r²SCAN gives cubic BaSrCaRuO6 (F-43m) (remark: not the ground state) a bulk modulus of 125 GPa. PET-OMAD-S (machine-learned potential) gives the (100) surface of KCaAs (P4/nmm) (7.6 Å film) a surface energy of 0.50 J/m2. r²SCAN gives ScPt12Sn3 (P4/mmm) a density of states within about 0.4 eV of the Fermi level of 0.419 states/eV per atom. GW (G0W0 from PBEsol) predicts that rhombohedral CdZn2S2Se (R3m) has a theoretical smallest direct gap of 1.638 eV. SevenNet-l3i5 (machine-learned potential) gives monoclinic Ir5Pt3Ni2 (Cm) a transverse speed of sound in a polycrystal of 2.151 km/s and an elastic Debye temperature of 295.7 K. BLYP gives hexagonal lanthanum platinum bismuthide (LaPtBi) (P6_3mc) a density of states within about 0.4 eV of the Fermi level of 0.322 states/eV per atom. In experiments on undoped Zn3V2O8 (Cmce), the band gap is 2.96 eV (powder, UV-vis absorption edge with integrating sphere). LDA+U gives W on the Zn site (site 2 of 2) in α-zinc orthovanadate (1/6 substitution) a theoretical widest gap near the Fermi level of 1.484 eV and a theoretical gap between filled and empty levels of 0.000 eV. LDA gives Sb on the Pb site (site 2 of 4) in orthorhombic Pb7HgTe8 (Pmmm) (1/14 substitution) a theoretical gap between filled and empty levels of 0.000 eV. r²SCAN gives tetragonal Cu2TlAlS4 (I-4) an elastic constant C33 of 97.06 GPa, an elastic constant C44 of 39.99 GPa, a Poisson's ratio (Hill average) of 0.329, a longitudinal speed of sound in a polycrystal of 4.738 km/s, a transverse speed of sound in a polycrystal of 2.394 km/s and an elastic Debye temperature of 293.4 K. SevenNet-0 (machine-learned potential) predicts that S on the O site (3-fold site) in monoclinic CaPt2AuO6 (C2/m) (1/18 substitution) has a substitution energy of 2.08 eV. HSE gives Cl on the B site in rhombohedral platinum monoboride (PtB) (R-3m) (1/14 substitution) a substitution energy of 4.46 eV. When NiMn (P4/mmm) is measured, the volume is 11.89 Å³/atom (diffraction). LDA predicts that L10 NiMn has a volume of 11.3 Å³/atom.